DFT results

211 MAX phase Ti₂AlC by DFT (r2SCAN) => bulk modulus 147 GPa; vs lab value: bulk modulus 144 GPa (MAX phase)
Pr₃Ni₆Si₂ in Im-3m, #229 by DFT (PBEsol) => bulk modulus 114 GPa
SrCuF₄ in I4/mcm, #140 by r2SCAN+U+rVV10 => bulk modulus 78 GPa
CeThSi₄ in I-4m2, #119 by DFT (r2SCAN) => bulk modulus 93 GPa
Zr₄BN₃ in Pm-3m, #221 by DFT (PBEsol) => bulk modulus 241 GPa
NaInSb in C2/m, #12 by DFT (r2SCAN) => bulk modulus 25 GPa
Fe₅Ni₇ in P4/mmm, #123 by r2SCAN+rVV10 => bulk modulus 209 GPa
Ca₃FeAlSi₃O₁₂ in Ia-3, #206 by r2SCAN+U => bulk modulus 163 GPa
B-type Y₂O₃ by r2SCAN+rVV10 => bulk modulus 157 GPa; vs lab value: bulk modulus 155 GPa (powder, pressure-volume equation of state)
NiZnSn in F-43m, #216 by DFT (r2SCAN) => bulk modulus 109 GPa
Mn₆Ni₁₆Si₇ in Fm-3m, #225 by DFT (r2SCAN) => bulk modulus 180 GPa
PrNiZn in P-62m, #189 by DFT (r2SCAN) => bulk modulus 81 GPa
Ni₂SnSe₃ in P-3m1, #164 by r2SCAN+rVV10 => bulk modulus 67 GPa
BeCdSi₂P₄ in I-42m, #121 by r2SCAN+rVV10 => bulk modulus 93 GPa
La₄Ni₃O₈ in I4/mmm, #139 by r2SCAN+U => bulk modulus 142 GPa; vs lab value: bulk modulus 134 GPa (synchrotron powder XRD in a diamond anvil cell)
La6BiS4 in Cmcm by r2SCAN+rVV10 => bulk modulus 71 GPa